DFT results

compound  space group  system  theory  remark  result  experiment
Co8Mn7CrS16  P-4, No. 81  neutral S vacancy (V_{S})  DFT (r2SCAN)  -  total magnetic moment change ΔM upon vacancy formation 2 Bohr magnetons  -
A15 triniobium germanide (110)  -  -  r2SCAN+rVV10  -  γ_surf 2.3 J/m^2  -
CaLaAlO4  I4mm, No. 107  -  DFT (r2SCAN)  -  shear modulus 90 GPa; Young's modulus 230 GPa  -
RaSnO3  Pm-3m  -  DFT (r2SCAN)  -  hydrogenic donor binding energy 8.7 meV; orbit radius of a donor electron in the hydrogenic model 48.9 Å; static relative permittivity ε_r screening a point charge 17.0  -
2H-SiC  P63mc  -  r2SCAN+rVV10  -  cell volume per atom 10 Å³ per atom  volume = 10.34 Å³/atom (diffraction)
Lu5MgAl5SiO18  P21, No. 4  -  DFT (r2SCAN)  -  ρ 7.74 g/cc; decomposition energy ΔE_d (compound minus competing phases) 58 meV atom⁻¹; cohesive energy 6.71 eV atom⁻¹  -
SrCaMgTeO6  Pc, No. 7  -  DFT (r2SCAN)  -  net magnetic moment μ 0.0 μB per atom  -
SrMgCdP2 (102)  P21/c, No. 14  -  DFT-PBEsol  -  γ_surf 0.6 J/m^2  -
MnCo5Pt4 (510)  C2/m, No. 12  -  DFT (r2SCAN)  -  γ_surf 1.8 J/m^2  -
Co2Ge3  P-3m1  (11-20) surface  DFT (r2SCAN)  -  γ_surf 0.7 J/m^2  -
GdNbO4 (gadolinium orthoniobate)  I41/amd, No. 141  -  DFT (r2SCAN)  -  largest atomic magnetic moment 6.88 Bohr magnetons; spontaneous magnetization 0.00 T; ferromagnetic stabilization energy relative to the lowest competing magnetic order -1 meV per magnetic atom  -
Cs4Ca4La10Te15  P-3m1, No. 164  -  r2SCAN+rVV10  the magnetic order is undecided  largest atomic magnetic moment 0.09 Bohr magnetons; spontaneous magnetization 0.01 T; magnitude of the spin polarisation of the Fermi-level density of states 9 %  -
Mg11GeSe8S4  R-3m  -  DFT (r2SCAN)  -  shear modulus 43 GPa; Young's modulus 106 GPa  -
Ru2VGe  Fm-3m  (110) surface  DFT (r2SCAN)  -  γ_surf 1.9 J/m^2  -
Rb3GdMgHfO6  P-6c2  -  r2SCANh  -  computed E_g^dir 5.02 eV; computed E_gap with SO coupling 4.99 eV; ρ 6.36 g/cc; decomposition energy ΔE_d (compound minus competing phases) 77 meV atom⁻¹  -
Cu2Cd5InS8  P-42m  -  DFT (r2SCAN)  -  shear modulus 17 GPa; Young's modulus 47 GPa  -
ScZr3N5 (101)  Cm, No. 8  -  DFT (r2SCAN)  -  γ_surf 1.4 J/m^2  -
MnFe2Sb2(PO4)6  R-3, No. 148  -  r2SCAN+U  -  largest atomic magnetic moment 4.43 Bohr magnetons; spontaneous magnetization 0.13 T; ferromagnetic stabilization energy relative to the lowest competing magnetic order -5 meV per magnetic atom  -
PbSiTeO6  P312, No. 149  -  hybrid DFT (HSE06)  -  computed bandgap energy 3.8 eV  -
LiScS2  R-3m, No. 166  -  DFT (r2SCAN)  -  net magnetic moment μ 0.0 μB per atom  -
Cs2Cu2SnSe2S2  Ima2, No. 46  -  r2SCAN+rVV10  -  B_0 32 GPa  -
MgPd8Sb2  Immm, No. 71  -  RPBE  -  DFT (RPBE) adsorption energy for H* -0.39 eV; DFT (RPBE) adsorption energy for S* -0.91 eV  -
LiSrCuGeSe4  I-4, No. 82  -  HSEsol  -  heat of formation -1.0 eV atom⁻¹  -
Cs2Ba2Te3  I213  -  r2SCAN+rVV10  -  cell volume per atom 44 Å³ per atom  -
GaAl3Sb4  R3m, No. 160  -  r2SCAN+rVV10  -  ρ 4.56 g/cc; decomposition energy ΔE_d (compound minus competing phases) 1 meV atom⁻¹; cohesive energy 3.40 eV atom⁻¹  -
ZrMo3N6  P63/mcm, No. 193  -  DFT (r2SCAN)  -  computed bandgap energy 0.0 eV  -
RbYSe2  P63/mmc, No. 194  no spin  DFT (r2SCAN)  -  ρ 4.49 g/cc; cohesive energy 4.52 eV atom⁻¹  -
cubic gallium monophosphide  -  -  DFT (r2SCAN)  -  ρ 4.13 g/cc; decomposition energy ΔE_d (compound minus competing phases) -459 meV atom⁻¹; cohesive energy 3.64 eV atom⁻¹  density = 4138 kg/m³ (zincblende, 298 K), cohesive energy = 3.56 eV per atom (bulk 3D crystal)
SrLaMg2O3F3 (100)  Pmc21, No. 26  -  DFT (r2SCAN)  may be polar  γ_surf 1.6 J/m^2  -
orthorhombic yttrium nickelate perovskite  -  -  DFT (r2SCAN)  -  largest atomic magnetic moment 1.32 Bohr magnetons; spontaneous magnetization 0.22 T; ferromagnetic stabilization energy relative to the lowest competing magnetic order 11 meV per magnetic atom  YNiO3 (phase not stated): ordered moment = 1.4 μB (for Ni, Ni2+ site, expanded octahedra, neutron diffraction)
Hf16Zr8Ge7RuO64  P-42m  -  DFT (r2SCAN)  -  cell volume per atom 11 Å³ per atom  -
NaY2Al7C7 (01-12)  P-3m1, No. 164  -  DFT (r2SCAN)  -  γ_surf 1.8 J/m^2  -